Simulation summary

Compound & Space group & Case & Theory & Result & lab value \\
\hline
Cs$_2$PbSi & No. 88 & - & r²SCAN & E$_{form}$ -0.28 eV atom⁻¹ & - \\
BeGaAsTe & Pmn21 & start: r²SCAN & G₀W₀@r2SCAN & smallest direct energy gap from single-shot GW with r²SCAN orbitals and eigenvalues 2.60 eV; direct QP gap minus fundamental QP gap (G_0W_0 from r2SCAN) 0.11 eV & - \\
NiPtS$_2$Cl$_2$ & No. 10 & - & r2SCAN+rVV10 & mean free path above which phonons carry half of the heat at room temperature (Boltzmann transport, r²SCAN) 65.5 nm; fractional four-phonon contribution to the inverse lifetime of heat-carrying phonons at room temperature from Boltzmann transport theory at the r2SCAN level 7.1 % & - \\
NbW$_3$ & No. 225 & - & r²SCAN & phonon-limited resistivity at room temperature along the most conductive direction (r2SCAN) 4.67 μΩ-cm; resistivity ratio of the least conductive to the most conductive direction at the r2SCAN level 1.00; phonon contribution to the resistivity at 77 K (Ziman formula, r2SCAN meta-GGA) 0.59 μΩ-cm; r2SCAN relative temperature coefficient of the electron-phonon resistivity, d(ln ρ)/dT, at room temperature 0.373 % per K; r2SCAN Drude scattering time τ at room temperature 19.9 fs; r2SCAN plasma frequency 7.25 eV & - \\
chalcopyrite MgSiN2 & I-42d & temperature: 300 & HSE06 & maximum directional lattice thermal conductivity κ$_{lat}$ at room temperature (BTE with HSE06 force constants) 65.75 W/(m K); direction-averaged LTC in the isotopically pure limit at room temperature (phonon BTE at the HSE06 level) 67.39 W/(m K); τ$_{4ph}$⁻¹/τ$_{tot}$⁻¹ for heat-carrying phonons at room temperature (HSE06, Boltzmann equation) 2.0 %; phonon mean free path at 50% cumulative lattice thermal conductivity at room temperature (BTE, HSE06) 123.7 nm; lattice thermal conductivity κ$_a$ at room temperature (Boltzmann transport, HSE06 hybrid functional) 65.75 W/(m K); κ$_{ph}$,b (300 K, HSE06 BTE) 65.75 W/(m K) & MgSiN2 (Pna21): thermal conductivity 23 W/(m K) (polycrystal, 300 K) \\
Al2TiO5 & Pnnm & - & r2SCAN, of the electrons alone, at long wavelengths & n$_{max}$ − n$_{min}$ 0.213; index of refraction 1.894 & Al2TiO5 (Cmcm): refractive index 2.025 (at 589 nm, least principal value) \\
Cs2GaSb2 & Pnma & - & HSE06, with r2SCAN's spin-orbit correction & computed photodiode band gap 1.50 eV & - \\
Be$_2$SeS & No. 112 & - & r²SCAN & E$_{form}$ -1.07 eV atom⁻¹ & - \\
Re$_6$IrPt & No. 187 & - & r²SCAN & K$_0$ 368 GPa & - \\
W$_3$MoOs$_4$ & No. 25 & - & time-dependent r2SCAN & energy of the dominant peak in the electron energy-loss spectrum from time-dependent DFT 27.7 eV & - \\
K$_8$Ba$_4$Y$_4$Se$_{11}$SI$_3$Br & No. 6 & - & r²SCAN & K$_0$ 30 GPa & - \\
Li$_3$Pb$_2$Lu$_3$Te$_8$ & No. 10 & (210) slab & r2SCAN+rVV10 & surface formation energy 0.43 J m⁻² & - \\